Compound  Space group  Case  experimental value  Theory  Remark  Result
Al4CdP4Te  R3m, No. 160  -  -  HSE12  -  calculated smallest direct gap 1.924 eV
IrLaSr  Cmcm, No. 63  in the unit cell of SrLaCo  -  r²SCAN  -  lowest optical phonon at the zone centre (negative if imaginary) 29.37 cm⁻¹
Zn2CdSeTe2  P2, No. 3  -  -  HSE  -  volume 26.0 Å³/atom
LaCsSeTe  R3m, No. 160  -  -  GGA-PBEsol  -  bulk modulus 30 GPa
CsKAgSb  P21/m  -1.2% biaxial strain in the (001) plane  -  HSE  -  longest distance from Cs to its first shell of neighbours 4.213 Å; strain normal to the (001) plane 1.476 %
powellite (MoCaO4)  -  +2% (001) biaxial strain  -  SCAN  -  energy relative to the unstrained cell 5.330 meV/atom; mean in-plane stress, positive in tension 3.331 GPa
B2NP  I-42d  +1% uniaxial strain along [100]  -  GGA-PBEsol  -  volume 8.6 Å³/atom
Mn2CaNAs  Cmcm, No. 63  -  -  r²SCAN  not the ground state; doubtful: it relaxed to a cell whose proportions differ from the given one's by over 8%  formation energy -0.70 eV/atom
Cu3Ge  I4/mmm, No. 139  -  -  GGA-PBEsol  doubtful: two programs disagree under PBEsol  resistivity times mean free path, ρλ (along c) 12.52 10⁻¹⁶ Ω m²
Al2PtSc6  P-62m, No. 189  -  -  PET-OMAD-S (machine-learned potential)  -  bulk modulus 67 GPa
Rb2CsSbF6  R3, No. 146  -  -  SevenNet-0 (machine-learned potential)  without LO-TO splitting  highest zone-center phonon frequency 421 cm-1
XeBr2  I4/mmm, No. 139  -  -  LDA  -  elastic constant C11 8.55 GPa; elastic constant C12 10.22 GPa; elastic constant C13 -1.34 GPa; elastic constant C33 68.28 GPa; elastic constant C44 1.72 GPa
LaRu2GeP  I4mm  -  -  GGA-PBEsol  -  formation energy -0.93 eV/atom
YLuO3  P21/m, No. 11  -  -  MACE-MPA-0 (machine-learned potential)  -  shear modulus (Hill average) 35.50 GPa; Young's modulus (Hill average) 92.64 GPa; Poisson's ratio (Hill average) 0.305; longitudinal speed of sound in a polycrystal 4.506 km/s; transverse speed of sound in a polycrystal 2.387 km/s; elastic Debye temperature 311.2 K
Hf2O  P-3m1  on the lattice of Ti2O  -  r²SCAN  -  density of states within about 0.2 eV of the Fermi level 0.185 states/eV per atom; mean Fermi velocity 7.604 10⁵ m/s
Zn2BeSe3  P3m1, No. 156  P = 1 GPa  -  CHGNet 0.3.0 (machine-learned potential)  -  lowest optical phonon at the zone centre (negative if imaginary) 38.20 cm⁻¹
ordered W0.5Mo0.5Ru  Cmmm, No. 65  -  -  PET-OMAD-S (machine-learned potential)  -  bulk modulus 302 GPa
ordered RbAuSe1.5S0.5  Amm2, No. 38  -  -  mTASK  -  mean electron effective mass 0.77 m_e
SrOCl  C2/m  -  -  r²SCAN+rVV10  doubtful  hole mass (harmonic mean over directions) 5.539 m_e
VRh3  Pm-3m  -0.75% uniaxial strain along [111]  unstrained VRh3 (Pm-3m): a = 3.784 Å (diffraction)  r²SCAN  -  lattice constant a 3.768 Å; density 11.16 g/cm³; mean distance to the nearest neighbour 2.656 Å; shortest distance from Rh to its first shell of neighbours 2.656 Å; longest distance from Rh to its first shell of neighbours 2.673 Å; mean transverse strain 0.152 %
Sr3SiO5  I4/mcm, No. 140  -  -  r²SCAN+D3(BJ)  -  static dielectric constant 17.2
Sc2LuLi3Te6  P-31m, No. 162  -  -  LDA  -  volume 24.3 Å³/atom
columbite TiO2  -  -1% (001) biaxial strain  unstrained TiO2 (P42/mnm): volume 10.38 Å³/atom (diffraction)  Buckingham (force field)  -  volume 9.9 Å³/atom
MoN2  P63/mmc, No. 194  P = 10 GPa  -  r²SCAN  without LO-TO splitting  highest zone-center phonon frequency 1178 cm-1
CuAg2Nb  P4/mmm, No. 123  -  -  HISS  -  net magnetic moment 0.90 μB/atom
In2Ni3Sb  P6/mmm, No. 191  -  -  GGA-PBEsol  -  lowest optical phonon at the zone centre (negative if imaginary) 59.93 cm⁻¹
Ga2CuAgS2Te2  C2, No. 5  -  -  GGA-PBEsol  -  lowest optical phonon at the zone centre (negative if imaginary) 30.70 cm⁻¹
NiSi  Pmmn, No. 59  shear strain of +4.5% between the [010] and [100] directions  -  LDA  -  lowest optical phonon at the zone centre (negative if imaginary) 170.3 cm⁻¹
InGeS3  C2/m  -1% biaxial strain in the (001) plane  -  r²SCAN+D3(BJ)  -  energy relative to the unstrained cell 1.090 meV/atom; mean in-plane stress, positive in tension -0.778 GPa
ordered AlAs0.5Sb0.5  R3m, No. 160  +1% uniaxial deformation along [0001]  -  GGA-PBEsol  -  energy relative to the unstrained cell 0.845 meV/atom; uniaxial stress, positive in tension 1.058 GPa
Au3BaSi  I4mm, No. 107  -  -  SevenNet-l3i5 (machine-learned potential)  -  bulk modulus 64 GPa
NbHf2Se6  R-3, No. 148  -  -  rVV10  -  formation energy -1.07 eV/atom